Calculated properties

Formula; Space group; Case; Functional; Remark; Result; expt.
Fe5B2Si; I4/mcm; [001] axis strained uniaxially by +0.75%; GGA-PBE; -; "density of states within about 0.4 eV of the Fermi level 0.832 states/eV per atom; spin polarisation near the Fermi level -39.94 %; largest spin moment on one atom 2.134 μB; energy relative to the unstrained cell 0.310 meV/atom; uniaxial stress, positive in tension 1.558 GPa"; -
CoPtB2; Pmn2_1; -; WC; doubtful: it includes the strain energy of another functional's geometry; energy of formation -0.18 eV/atom; -
GeSiN2O; P2_1; (010) in-plane biaxial strain of +1.5%; GGA-PBEsol; -; "lowest optical phonon at the zone centre (negative if imaginary) 157.5 cm⁻¹; mean electronic relative permittivity 3.706; long-wavelength refractive index (mean over directions) 1.925"; -
NbHf2ZrN4; Cmmm; [010] axis strained uniaxially by +1.2%; GGA-PBEsol; -; "lattice constant a 6.320 Å; lattice constant b 9.074 Å; lattice constant c 3.162 Å; density 10.94 g/cm³; mean distance to the nearest neighbour 2.233 Å; shortest distance from Hf to its first shell of neighbours 2.235 Å"; -
SnIn2NiO6; P-6m2; (0001) in-plane biaxial strain of +1.2%; GGA-PBEsol; -; strain normal to the (0001) plane -1.108 %; -
Sc5YN6; P-3m1; -; PET-OMAD-S (machine-learned potential); -; elastic constant C44 157.3 GPa; -
Sn2NbS6; P-3m1; at p = 3 GPa; r2SCAN+rVV10; -; density of states within about 0.2 eV of the Fermi level 0.249 states/eV per atom; -
CrCuNa6F12; R-3; -; r²SCAN; -; theoretical gap between filled and empty bands at the mesh's k-points, which can be wider than the band gap (0 if under 0.1 eV) 0.21 eV; -
Ba4Ti2PtO10; Cmce; +3% uniaxial strain along [010]; r²SCAN; -; theoretical smallest direct gap 2.429 eV; -
V3Mn3Sn2; Pm; at 2.5 GPa; LDA; doubtful; net moment 0.50 μB/atom; -
InCuAg2; I-4m2; -; GGA-PBEsol; -; "density 9.975 g/cm³; mean distance to the nearest neighbour 2.847 Å; lattice constant a 4.048 Å; lattice constant c 8.009 Å; mean distance from the In site to its 12 nearest neighbours 2.852 Å"; -
SnTi2Sr3O9; P4/mmm; -; rigid-ion Morse (force field); -; bulk modulus 163 GPa; -
NbMo; P4/mmm; -; GGA-PBE; -; volume 17.2 Å³/atom; -
Zn3CdS2Se2; P3m1; at p = 4 GPa; GGA-PBE; -; change in volume -5.955 %; -
Cr8K2O17; C2/m; -; r²SCAN; -; theoretical gap between filled and empty bands at the mesh's k-points, which can be wider than the band gap (0 if under 0.1 eV) 0.00 eV; -
MoZrCuO6; P4_2nm; -; PBE+U; -; largest spin moment on one atom 0.676 μB; -
Y2HfGeO7; Cm; at 5 GPa; GGA-PBE; doubtful; hole mass (harmonic mean over directions) 7.981 m_e; -
CuPt-ordered InGaP2; R3m; -; GGA-PBEsol; -; "density 4.507 g/cm³; mean distance to the nearest neighbour 2.402 Å; lattice constant a 3.999 Å; lattice constant c 19.68 Å; mean distance from the P site to its 4 nearest neighbours 2.454 Å"; -
ordered Hf0.75Zr0.25N; I4/mmm; (110) in-plane biaxial strain of +1.2%; GGA-PBEsol; -; density of states within about 0.2 eV of the Fermi level 0.313 states/eV per atom; -
TiZrSr2O6; I4/m; (100) in-plane biaxial strain of +1.5%; GGA-PBEsol; -; volume 13.0 Å³/atom; -
AlPbCuAs2; Pmmm; -; SevenNet-l3i5 (machine-learned potential); without LO-TO splitting; top optical phonon 262 cm-1; -
ScInN2; R-3m; -; r²SCAN; -; "hole mass (harmonic mean over directions) 0.426 m_e; shear modulus (Hill average) 116.7 GPa; Young's modulus (Hill average) 293.1 GPa; elastic constant C11 397.9 GPa; elastic constant C12 114.7 GPa"; -
AlBiFe2O6; R3; -; GGA-PBEsol; -; net moment 0.00 μB/atom; -
Y2La4O9; C2/m; (100) in-plane biaxial strain of -0.75%; RPBE; -; theoretical band gap 3.92 eV; -
Co4WTi; F-43m; -; PET-OMat-S (machine-learned potential); without LO-TO splitting; top optical phonon 382 cm-1; -
ordered Hg0.5Zn0.5S; P3m1; -; PET-OMAD-S+D3(BJ) (machine-learned potential); -; energy of formation -0.52 eV/atom; -
NbVO4; P-4m2; -; WC; -; net moment 0.33 μB/atom; -
Na2H2OTe; Pm; -; GGA-PBEsol; -; theoretical smallest direct gap 1.757 eV; -
NbWMoS6; Cm; -; GFN1-xTB (tight binding); -; density of states within about 0.2 eV of the Fermi level 0.619 states/eV per atom; -
zeta-diniobium pentoxide; -; -; r²SCAN; -; volume 12.1 Å³/atom; volume = 11.91 Å³/atom (diffraction)
Ir3Fe; Pm-3m; -; WC; "not the ground state; doubtful"; mean Fermi velocity 2.813 10⁵ m/s; -
In2NAs; R3m; -2% biaxial strain in the (0001) plane; r²SCAN; without LO-TO splitting; top optical phonon 488 cm-1; -